Calculated properties

Formula & Space group & Functional & Remark & Highest-frequency Γ mode without LO–TO splitting [cm⁻¹] & experiment \\
\hline
defect pyrochlore Fe2RbF6 & - & r2SCAN+U & without LO-TO splitting & 572 & - \\
In2HfSe3 & P21/m & r2SCAN+rVV10 & without LO-TO splitting & 208 & - \\
orthorhombic RbPO2F2 & Pnma, no. 62 & r2SCAN & without LO-TO splitting & 1322 & - \\
orthorhombic SnGeS2 & Pmc21, no. 26 & r2SCAN+rVV10 & without LO-TO splitting & 320 & - \\
hexagonal Ga2NiZr6 & P-62m, no. 189 & r2SCAN & has imaginary modes; without LO-TO splitting & 219 & - \\
BaRhIrO6 & P312 & r2SCAN & without LO-TO splitting & 694 & - \\
NbO(PO4) & P4/n & r2SCAN & without LO-TO splitting & 1171 & - \\
monoclinic CrMnF5 & C2/c, no. 15 & r2SCAN+U & without LO-TO splitting & 626 & - \\
orthorhombic Sr4N2Se & Cmcm, no. 63 & r2SCAN & without LO-TO splitting & 445 & - \\
BaGaTaO5 & C2/c & r2SCAN & without LO-TO splitting & 900 & - \\
Zr5AgSb3 & P63/mcm & r2SCAN & without LO-TO splitting & 254 & - \\
K4CaNp3O12 & Im-3m & r2SCAN & without LO-TO splitting & 772 & - \\
tetragonal WCrGaO6 & P42nm, no. 102 & r2SCAN+U & without LO-TO splitting & 865 & - \\
monoclinic InLaBa2Se4 & P2/m, no. 10 & r2SCAN+rVV10 & without LO-TO splitting & 151 & - \\
monoclinic SnPd2O6 & C2/m, no. 12 & r2SCAN+rVV10 & without LO-TO splitting & 590 & - \\
PbC10N2H8Br2 & C2/m & r2SCAN+rVV10 & without LO-TO splitting & 3197 & - \\
Ba3SiS5 & I4/mcm & r2SCAN+rVV10 & without LO-TO splitting & 546 & - \\
α-Zn3P2 & P42/nmc, no. 137 & r2SCAN & without LO-TO splitting & 357 & highest zone-centre phonon 362 cm⁻¹ (Raman scattering) \\
monoclinic Ti4Cr2Ba2O13 & C2/m, no. 12 & r2SCAN+U & without LO-TO splitting & 872 & - \\
cubic Rh3ZrB & Pm-3m, no. 221 & r2SCAN & without LO-TO splitting & 553 & - \\
triclinic C4H10CaN2O5 & P-1, no. 2 & r2SCAN+rVV10 & without LO-TO splitting & 3556 & - \\
Ba5P8 & C2/m & r2SCAN+rVV10 & has imaginary modes; without LO-TO splitting & 422 & - \\
rhombohedral CaRb4Br6 & R-3c, no. 167 & r2SCAN+rVV10 & without LO-TO splitting & 209 & - \\
BiS2 & P21 & r2SCAN+rVV10 & without LO-TO splitting & 488 & - \\